Calculated properties

r²SCAN+D3(BJ) run on tetragonal Y3Ge2 (100) (space group P4/mbm), 7.5-Å-thick slab finished: density of states within about 0.2 eV of the Fermi energy = 1.240 states/eV per atom
HSE06 run on tetragonal Ca8As5S (space group I-4), Al_{As} center (site 2 of 2), substituted fraction x = 1/10 finished: substitution energy = 1.9 eV
HISS run on rhombohedral MgZrO3 (10-11) (space group R-3), 8.8-Å-thick slab finished: EA = 1.9 eV
rev-vdW-DF2 run on trigonal PbSn2Se2Te (11-20) (space group P3m1), 8.6-Å-thick slab finished: ionization potential (IP) = 4.7 eV
LDA run on TiSn4S5Se5, V_{Se}^{×} center (site 4 of 5) in a sheet, 30-atom supercell, elemental reference states (remark: doubtful: it includes the strain energy of another functional's geometry) finished: E_f = 1.3 eV
PET-OMat-S (machine-learned potential) run on monoclinic TaSiC2 (space group Cm) finished: volume = 12 Å³/atom
LDA run on triclinic ZnN6 (space group P1), Ge_{Zn} center, substituted fraction x = 1/4 finished: calculated maximum bandgap in the neighbourhood of the Fermi energy = 2.901 eV, calculated HOMO-LUMO gap = 2.901 eV
r²SCAN+SOC run on monoclinic Pt2Pd5 (001) (space group C2/m), 18.2-Å-thick slab (remark: doubtful: it includes the strain energy of another functional's geometry) finished: specific surface energy = 1.8 J/m2
rev-vdW-DF2 run on monoclinic GeBi2Te4 (space group Cm) finished: length of lattice vector a = 7.486 Å, cell parameter along the b axis = 4.319 Å, unit-cell parameter c = 14.60 Å, calculated density = 7.147 g cm⁻³, nearest-neighbor distance averaged over all atoms = 3.034 Å, mean Bi–neighbor distance (6 nearest neighbors) = 3.163 Å; vs observed: GeBi2Te4 (hexagonal, R-3m): density = 7.54 g/cm³
PBEsol run on orthorhombic LaGaO3 finished: length of lattice vector a = 5.497 Å, cell parameter along the b axis = 7.767 Å, unit-cell parameter c = 5.500 Å; vs observed: a = 5.486, b = 7.764, c = 5.514 Å (diffraction, on the paper's own axes)
PET-OMat-S (machine-learned potential) run on orthorhombic KAu3Sn3 (space group Pmmn) finished: volume = 25 Å³/atom; vs observed: volume = 23.64 Å³/atom (293 K, diffraction)
HSE06 run on Mo2C (space group Pnnm), (010) surface, 10.4 Å film finished: calculated bandgap = 0.0 eV; vs observed: bulk Mo2C (hexagonal, L'3 type, P63/mmc): band gap = 0 eV (a metal, no gap)
AM05 run on triclinic Cs2H2SSe (space group P-1) (remark: doubtful: it includes the strain energy of another functional's geometry) finished: formation energy per atom = -0.9 eV atom⁻¹
HSE06 run on ScHfPd6 (space group P4/mmm), Cu substituting for Pd (next to 8 Pd and 4 Sc), 1 in 24 (remark: doubtful) finished: density of states within about 0.4 eV of the Fermi energy = 0.131 states/eV per atom
HSE12 run on hexagonal Ti3InN2 (space group P63/mmc), V_{Ti}^{×} center (6-fold site), periodic cell with 48 atoms finished: density of states within about 0.4 eV of the Fermi energy = 0.366 states/eV per atom
r2SCAN run on orthorhombic Sr2PdNi3Ge4 (space group C222), Al_{Ge} center (site 1 of 3), substituted fraction x = 1/12 finished: density of states within about 0.4 eV of the Fermi energy = 0.577 states/eV per atom